DFT results

Calculations on CsAg2YCl6 in R-3 with PBEsol yield a volume of 32 Å³/atom.
With PET-OMat-S (machine-learned potential), we obtain for trigonal InGa5P5Sb in P3m1 a volume of 23 Å³/atom.
Calculations on monoclinic Li2Tl2STe2Se in C2 with optB88-vdW yield a volume of 30 Å³/atom.
With TM, we obtain for rhombohedral Cd2HgBe2Te5 in R3m a volume of 29 Å³/atom.
Calculations on TiRh2Zn in Fm-3m with PET-OMAD-S (machine-learned potential) yield a volume of 14 Å³/atom.
With HSE06, we obtain for rhombohedral MgSn2Zn2O5 in R3m a volume of 15 Å³/atom.
With PET-OMat-S (machine-learned potential), we obtain for Zn2SnTe2Se2 in P2 (at 6 GPa) a volume of 26 Å³/atom.
With r2SCAN, we obtain for monoclinic La2AgF8 in C2/m a volume of 17 Å³/atom.
With WC, we obtain for La2AgIn3 in P3m1 a volume of 27 Å³/atom.
Calculations on trigonal CsSrTlCl6 in P312 with PBEsol yield a volume of 37 Å³/atom.
With EAM (force field), we obtain for tetragonal W2CuAl5 in P4/mmm a volume of 16 Å³/atom.
Experimentally, Ti3Ag (P4/mmm) has a volume of 17.31 Å³/atom (diffraction). With r2SCAN, we obtain for cubic Ti3Ag in Pm-3n a volume of 17 Å³/atom.
Calculations on trigonal Ti5NbC3 in P31m with PET-OMAD-S (machine-learned potential) yield a volume of 13 Å³/atom.
With GFN1-xTB (tight binding), we obtain for orthorhombic ordered Sn0.4Ge0.3Si0.3 in Imm2 a volume of 27 Å³/atom.
Calculations on cubic LiZrRuAs in F-43m with PBEsol yield a volume of 15 Å³/atom.
With SevenNet-0 (machine-learned potential), we obtain for orthorhombic MoWN in Pmmn a volume of 12 Å³/atom.
As measured, Ni3Sn4 (C2/m) at ambient pressure has a volume of 17.86 Å³/atom (diffraction). Calculations on monoclinic Ni3Sn4 in C2/m (under 15 GPa) with r2SCAN yield a volume of 16 Å³/atom.
Calculations on tetragonal Pb2Fe2OS2F2 in I4/mmm (under 2 GPa) with PET-OMat-S (machine-learned potential) yield a volume of 17 Å³/atom.
With MACE-MPA-0 (machine-learned potential), we obtain for hexagonal WTiRh6 in P-6m2 a volume of 14 Å³/atom.
Calculations on tetragonal HfZr2As4 in I-42d with r2SCAN yield a volume of 19 Å³/atom.
Experiment gives unstrained TiO2 (I41/amd) a volume of 11.17 Å³/atom (diffraction). Calculations on anatase TiO2 in I41/amd (-0.8% uniaxial strain along [001]) with GFN1-xTB (tight binding) yield a volume of 10 Å³/atom.
With LDA, we obtain for tetragonal ordered Sn0.5Ge0.25Si0.25 in I-42d a volume of 27 Å³/atom.
Measurements on Ac2O3 (P-3m1) at ambient pressure find a volume of 18.16 Å³/atom (diffraction). Calculations on trigonal Ac2O3 in P-3m1 (under 8 GPa) with r2SCAN yield a volume of 17 Å³/atom.
Calculations on rhombohedral ordered Sn1.5Ge1.5Pb in R3m with HSE06 yield a volume of 32 Å³/atom.